Simulation summary

compound & symmetry & case & experiment & functional & remark & result \\
\hline
RbK₄CuO₂Te & No. 123 & - & - & DFT-r2SCAN & - & lowest zone-centre optic mode frequency (negative when imaginary) 64.28 cm-1; average ε_∞ 3.215; long-wavelength refractive index n_∞ averaged over polarisation directions 1.793 \\
La₄Ni₂Zn₂BC & No. 139 & - & - & SCAN+rVV10 & - & density of states N(E) averaged over approximately E_F ± 0.4 eV 0.691 states/eV per atom \\
Ca2Na2SeTeF2 & P4mm & - & - & DFT (LDA) & - & electron effective mass m* 0.31 m0 \\
WAu4 & R-3m & - & - & DFT-PBEsol & - & theoretical bandgap energy 0.00 eV \\
Sb4Se3 & Pnma & - & - & DD-RSH-CAM & - & theoretical min. direct gap 1.870 eV \\
CrB₄ & No. 71 & uniaxial strain ε = +0.8% along [100] & - & AM05 & - & theoretical bandgap energy 0.00 eV \\
Zn₃SSeTe & No. 44 & - & - & DFT-r2SCAN & - & cell volume per atom 23.5 Å^3/atom \\
Cd₆SeTe₅ & No. 115 & - & - & Stillinger-Weber (force field) & - & bulk modulus B 44 GPa \\
ZrPtAl & P-62m & - & - & RPA@r²SCAN & doubtful: it includes the strain energy of another functional's geometry & formation energy from the elements -1.09 eV per atom \\
LaFeGe3 & I4mm & -0.75% biaxial strain in the (001) plane & - & SevenNet-0 (machine-learned potential) & without LO-TO splitting & highest optical phonon frequency at Γ 264 cm-1 \\
SrCu2O2 & I41/amd & +1.6% uniaxial strain along [110] & - & r²SCAN+D4 & - & static dielectric constant ε_0 13.7 \\
NiCuAs2 & P-3m1 & - & - & DFT-PBEsol & - & lowest zone-centre optic mode frequency (negative when imaginary) 105.3 cm-1 \\
MoRu₃Co₂ & No. 187 & - & - & DFT-PBEsol & - & elastic stiffness constant C13 174.8 GPa; elastic stiffness constant C33 543.0 GPa; elastic stiffness constant C44 130.7 GPa; largest atomic spin magnetic moment 1.076 μ_B; Poisson's ratio from the Hill-averaged bulk and shear moduli 0.289; longitudinal wave velocity of the polycrystalline aggregate 6.535 km s⁻¹ \\
M'-LuTaO₄ & - & - & - & PET-OMAD-S (machine-learned potential) & doubtful: this method may have relaxed the cell to another structure than the given one & bulk modulus B 123 GPa \\
Mo₃S₅Se & No. 156 & - & - & GW (G0W0@HSE06) & - & theoretical bandgap energy 1.22 eV \\
In₅As₄Sb & No. 160 & - & - & PET-OMAD-S (machine-learned potential) & without LO-TO splitting & highest optical phonon frequency at Γ 216 cm-1 \\
In₃Ga₃N₅As & No. 156 & - & - & PET-OMat-S (machine-learned potential) & doubtful: the cell is unstable against strain in DFT & elastic stiffness constant C11 181.7 GPa; elastic stiffness constant C12 74.57 GPa; elastic stiffness constant C13 30.73 GPa; elastic stiffness constant C33 109.7 GPa; elastic stiffness constant C44 -25.44 GPa \\
AuGa & No. 194 & - & - & DFT-r2SCAN & - & density of states N(E) averaged over approximately E_F ± 0.2 eV 0.326 states/eV per atom; Fermi-surface average of v_F 10.69 10⁵ m/s; direction-averaged Drude plasma frequency 7.915 eV; Drude plasma frequency for light polarized in the basal plane 8.158 eV; c-axis Drude plasma frequency 7.407 eV; ρ_0λ averaged over transport directions 9.606 10⁻¹⁶ Ω m² \\
hexagonal diamond Si & - & ε_biax = +1% in the (11-20) plane & - & SCC-DFTB (tight binding) & - & E_strained − E_unstrained 2.695 meV/atom; ⟨σ_∥⟩ (tension positive) 2.098 GPa \\
Co3MoN4 & Pmn21 & - & - & optB86b-vdW & - & density of states N(E) averaged over approximately E_F ± 0.4 eV 0.627 states/eV per atom \\
Pb₃ZnSTe₂Se & No. 6 & uniaxial strain ε = +2.4% along [001] & - & DFT-r2SCAN & - & theoretical bandgap energy 1.04 eV \\
NbRh & No. 123 & ε_biax = -0.8% in the (100) plane & unstrained NbRh (P4/mmm): volume = 15.38 Å³/atom (diffraction) & DFT (LDA) & - & cell volume per atom 15.0 Å^3/atom \\
Ga₂Al₃Sb₅ & No. 8 & - & - & DFT-HSE06 & - & cell volume per atom 29.2 Å^3/atom \\
TaS₂H & No. 160 & - & - & PET-OMAD-S+D3(BJ) (machine-learned potential) & - & Voigt–Reuss–Hill shear modulus 42.47 GPa; isotropic Young's modulus in the Voigt–Reuss–Hill (VRH) scheme 105.7 GPa; elastic stiffness constant C11 237.7 GPa; elastic stiffness constant C12 70.84 GPa; elastic stiffness constant C13 16.89 GPa; elastic stiffness constant C33 68.74 GPa \\
tetragonal Pt₂Si & - & uniaxial strain ε = -2% along [001] & - & DFT-PBEsol & - & density of states N(E) averaged over approximately E_F ± 0.2 eV 0.297 states/eV per atom; Fermi-surface average of v_F 8.775 10⁵ m/s; direction-averaged Drude plasma frequency 6.983 eV; Drude plasma frequency for light polarized in the basal plane 6.028 eV; c-axis Drude plasma frequency 8.581 eV; ρ_0λ averaged over transport directions 10.78 10⁻¹⁶ Ω m² \\
Sr₂TiSnO₆ & No. 87 & - & - & DFT-r2SCAN & - & cell volume per atom 12.6 Å^3/atom \\
MoN₂ & No. 194 & uniaxial strain ε = -1.2% along [11-20] & - & PET-OMAD-S (machine-learned potential) & - & average lattice thermal conductivity at 300 K 100.2 W/m·K; lattice thermal conductivity perpendicular to the c axis at 300 K 93.61 W/m·K; c-axis κ_lat at 300 K 113.4 W/m·K; direction-averaged lattice contribution to the thermal conductivity at 300 K with every element isotopically pure 138.8 W/m·K \\
Al3GaP2Sb2 & C2 & - & - & DFT-r2SCAN & - & cell volume per atom 24.5 Å^3/atom \\
ScInAl₂N₄ & No. 10 & at a pressure of 6 GPa & - & HSE06+BSE & - & RI at 589 nm (incl. excitons) 2.658 \\
Sr₂ScSbO₆ & No. 87 & ε_biax = +1.6% in the (110) plane, all other strains zero & unstrained Sr2ScSbO6 (tetragonal): static permittivity = 12.5 (at 1 MHz) & DFT-r2SCAN & - & static dielectric constant ε_0 23.8 \\
Y2Pd4SnSi3 & Amm2 & - & - & DFT-PBEsol & - & density of states N(E) averaged over approximately E_F ± 0.2 eV 0.451 states/eV per atom; Voigt–Reuss–Hill shear modulus 40.78 GPa; isotropic Young's modulus in the Voigt–Reuss–Hill (VRH) scheme 110.8 GPa; Poisson's ratio from the Hill-averaged bulk and shear moduli 0.359; longitudinal wave velocity of the polycrystalline aggregate 4.964 km s⁻¹; transverse elastic wave velocity in the polycrystal 2.330 km s⁻¹ \\
Eu2Co4AsP3 & Amm2 & - & - & DFT-HSE06 & - & formation energy from the elements -0.71 eV per atom \\